Computed values

Al3AsSb2 (space group Imm2)
functional: r2SCANh
calculated minimum direct band gap: 1.998 eV

rock-salt CsCl (space group Fm-3m)
functional: DFT-r2SCAN
calculated minimum direct band gap: 5.497 eV
experiment: CsCl (Pm-3m): band gap = 8.3 eV

copper aluminium ditelluride (CuAlTe2) (space group P3m1)
functional: B3LYP
calculated minimum direct band gap: 0.291 eV
experiment: CuAlTe2 (I-42d): band gap = 2.06 eV (approximate)

LiBiHf2O6 (space group C2/m), +1.6% equibiaxial strain in (001)
functional: HSE06@PBE
calculated minimum direct band gap: 4.408 eV